Computed values

| crystal | symmetry | case | experimental value | method | volume [Å³/atom] |
|---|---|---|---|---|---|
| Pb3MoO6 | R-3 | - | - | PBEsol | 16.1 |
| trigonal HgZnSeTe | P3m1 | biaxially strained by -3% in the (001) plane | - | PET-OMAD-S (machine-learned potential) | 27.2 |
| CuAu-ordered Ga2AsP | P-4m2 | 1 + 1 superlattice | - | PBEsol+D3(BJ) | 21.2 |
| rhombohedral molybdenum disulfide (MoS2) | R-3m | - | MoS2 (R3m): volume = 17.68 Å³/atom (diffraction) | r2SCAN+rVV10 | 17.9 |
| AgAlS2 | P3m1 | - | volume = 18.14 Å³/atom (diffraction) | HSE06 | 18.4 |
| rhombohedral TaLaBa2O6 | R-3 | biaxially strained by -1% in the (0001) plane | - | r2SCAN | 16.1 |
| cubic ZnInTlMgF6 | F-43m | - | - | PET-MAD-S 1.6 (machine-learned potential) | 13.7 |
| cubic InNiPdZn | F-43m | - | - | HSE06 | 14.8 |
| hexagonal Lu2S | P63mc | - | - | r2SCAN | 23.4 |
| trigonal Pt2NbSe3Te3 | P3m1 | - | - | BEEF-vdW | 25.9 |
| trigonal Cu2NaKSe2 | P-3m1 | biaxially strained by -2% in the (0001) plane | - | LDA | 20.1 |
| tetragonal Ru3TaGe2 | P4/mmm | +0.8% uniaxial strain parallel to [001] | - | PET-OMat-S (machine-learned potential) | 14.7 |
| orthorhombic lithium metasilicate (Li2SiO3) | Cmc21 | - | volume = 9.83 Å³/atom (298 K, diffraction) | r2SCAN | 9.7 |
| monoclinic LiH3O2 | C2/m | - | volume = 7.59 Å³/atom (diffraction) | HSE06+D3 | 7.3 |
| SrZn2N2 | P-3m1 | - | - | SG4 | 13.2 |
| orthorhombic NiMo3 | Cmmm | - | - | PBEsol | 14.1 |